First-principles data

Fe3Co3Pt2 [Pmmm] by rSCAN → average DOS within approximately ±0.2 eV of the Fermi level 0.701 states/eV per atom, spin polarization ratio near the Fermi energy -61.47 %, largest local spin magnetic moment μ_spin 3.059 μB
tetragonal La2Ag4CaCd [P4/mmm, No. 123] by MACE-MPA-0 (machine-learned potential) → wavenumber of the lowest-lying optical phonon at the Brillouin zone centre (negative if imaginary) 16.81 1/cm
Nb2AsP [Imm2] by DFT (LDA) → average DOS within approximately ±0.2 eV of the Fermi level 0.171 states/eV per atom
trigonal W4Se5Te3 [P3m1, No. 156] by PBE+D3(BJ) → mean atomic volume 21.4 A^3/atom
trigonal InAlN2 [P3m1, No. 156], uniaxially strained by +1.5% along [0001], zero transverse strain by MACE-MPA-0 (machine-learned potential) (remark: without LO-TO splitting) → ω_max(Γ) 684 1/cm
Cu2O [Pn-3m], +0.8% biaxial strain in the (001) plane by RPBE → wavenumber of the lowest-lying optical phonon at the Brillouin zone centre (negative if imaginary) 51.04 1/cm
triclinic SiO2 [P1, No. 1], -1.2% equibiaxial strain in (001) by DFT (PBEsol) (remark: doubtful) → harmonic average of the effective mass of holes over crystal directions 5.001 mₑ
rhombohedral NiFe [R-3m, No. 166] by EAM (force field) → mean atomic volume 11.2 A^3/atom [measured: NiFe (P4/mmm): volume 11.49 Å³/atom (diffraction)]